Calculated properties

With GAM, we obtain for YSc2Rh3Ni6 [C2/m] a magnetic moment per atom of 0.27 μB/atom.

With r2SCAN-L, we obtain for Mn1 Pt7 [I4/mmm, tetragonal] a magnetic moment per atom of 0.00 μB/atom.

Calculations on SrMnIrAs2 [F222] with DFT (PBEsol) yield a magnetic moment per atom of 0.00 μB/atom.

Calculations on Co2 Cu1 Pt3 [P4/mmm, tetragonal] with PBEsol+SOC yield a magnetic moment per atom of 0.79 μB/atom.

With DFT (PBEsol), we obtain for MgRuGe2O6 [C2/m] (on the lattice of MgRuPb2O6) a magnetic moment per atom of 0.06 μB/atom.

Calculations on Cu3Au-type MnNi3 with revTPSS yield a magnetic moment per atom of 1.23 μB/atom. As measured, it has a saturation moment per atom of 1.1 μB (Cu3Au type, 0 K, ordered).

With DFT-LDA, we obtain for Cu4 Mg2 Pt1 Ru1 [I4/mmm, tetragonal] a magnetic moment per atom of 0.00 μB/atom.

With HSEsol, we obtain for Ba3NiO4 [R-3c] (+2.4% uniaxial strain along [11-20], other dimensions held) a magnetic moment per atom of 0.25 μB/atom.

Calculations on Ga1 Mn1 Rh2 [Fm-3m, cubic] (-0.75% [001] uniaxial strain) with DFT (r2SCAN) yield a magnetic moment per atom of 1.09 μB/atom.

With DFT (r2SCAN), we obtain for Fe1 Nb1 Ti1 [Imma, orthorhombic] (remark: doubtful) a magnetic moment per atom of 0.37 μB/atom.

Calculations on Au1 Pt1 Ti2 [P4/mmm, tetragonal] (using the Ti2PtPd cell parameters) with DFT (r2SCAN) yield a magnetic moment per atom of 0.42 μB/atom.

With DFT (PBEsol), we obtain for Ni1 Pt1 [R-3m, rhombohedral] ((11-20) biaxial strain, ε = +0.5%) a magnetic moment per atom of 0.48 μB/atom. Experiment gives unstrained Ni0.5Pt0.5 (alloy, Fm-3m) a saturation moment per atom of 0.22 μB (average moment per atom).

Calculations on Ca1 Co2 Si2 [I4/mmm, tetragonal] (using the CaAg2Si2 cell parameters) with DFT (r2SCAN) yield a magnetic moment per atom of 0.30 μB/atom.

Calculations on Ni1 O3 Pt1 [R-3, rhombohedral] with RS-DDH yield a magnetic moment per atom of 0.00 μB/atom.

Calculations on ilmenite-type MnNiO3 [R-3, rhombohedral] ((0001) biaxial strain, ε = -3%) with MGGAC yield a magnetic moment per atom of 0.20 μB/atom. As measured, unstrained MnNiO3 (R-3) has a saturation moment per atom of 0.088 μB (298 K, room temperature, not ground state).

Calculations on Co2 Nb1 Zn1 [Fm-3m, cubic] with DFT (r2SCAN) yield a magnetic moment per atom of 0.27 μB/atom.

With DFT (r2SCAN), we obtain for Cu1 Ti1 Y1 [P4/nmm, tetragonal] (using the YScCu cell parameters) a magnetic moment per atom of 0.13 μB/atom.

With DFT-LDA, we obtain for MnIr3 [P4/mmm] (+2.25% biaxial strain in the (110) plane, other dimensions held) (remark: not the ground state) a magnetic moment per atom of 0.00 μB/atom.

Calculations on Ga1 Nb1 Ni2 [Fm-3m, cubic] (using the VNi2Ga cell parameters) with N12 yield a magnetic moment per atom of 0.00 μB/atom.

With LDA (VWN), we obtain for MnFe2Pd3 [P4/mmm] (on the lattice of MnFe2Co3) a magnetic moment per atom of 1.60 μB/atom.

With TPSS, we obtain for Cr1 Ni1 P1 [P-62m, hexagonal] a magnetic moment per atom of 0.92 μB/atom. In experiments on Cr1 Ni1 P1 (Pnma), the net moment is 0.272 μB/atom (with 9.7% by weight of a second Cr1 Ni1 P1 phase, at 4.2 K, from an Arrott plot of magnetisation, on a polycrystal).

With DFT-LDA, we obtain for PdNi [Pm-3m] a magnetic moment per atom of 0.00 μB/atom.

With r2SCAN+rVV10, we obtain for NaCoF6 [R-3] a magnetic moment per atom of 0.25 μB/atom.

With BEEF-vdW, we obtain for Al1 Bi1 La1 O6 Ru1 [R3, rhombohedral] (P = 3 GPa) a magnetic moment per atom of 0.10 μB/atom.

With HLE17, we obtain for Br1 I3 Mg1 V1 [C2/m, monoclinic] a magnetic moment per atom of 0.50 μB/atom.

Calculations on iron(III) tantalate (FeTaO4) [I-4m2, tetragonal] (-3.6% biaxial (001) strain at constant perpendicular cell length) with r2SCAN+rVV10 yield a magnetic moment per atom of 0.00 μB/atom.

Calculations on Cu1 Ge3 Ni1 O8 [Cm, monoclinic] ((100) biaxial strain, ε = -0.75%) with hybrid DFT (HSE06) (remark: doubtful: two programs disagree under PBEsol) yield a magnetic moment per atom of 0.23 μB/atom.

Calculations on gamma′-trinickel aluminide (+2% [001] uniaxial strain) with DFT-LDA yield a magnetic moment per atom of 0.08 μB/atom. When unstrained Ni3Al (L12, Pm-3m) is measured, the saturation moment per atom is 0.0575 μB.

Calculations on MnFeZn4 [P4/mmm] (+1.6% uniaxial strain along [100], other dimensions held) with DFT (PBEsol) yield a magnetic moment per atom of 0.81 μB/atom.

Calculations on Mg3Co2Ga [P4/mmm] with DFT-LDA yield a magnetic moment per atom of 0.15 μB/atom.

With PBEsol+SOC, we obtain for NaPrSe2 [R-3m] a magnetic moment per atom of 0.49 μB/atom.

With CAM-B3LYP, we obtain for Be1 Mn1 O4 Zn2 [I-42m, tetragonal] (-2.4% axial strain along [110] at fixed cross-section) a magnetic moment per atom of 0.62 μB/atom.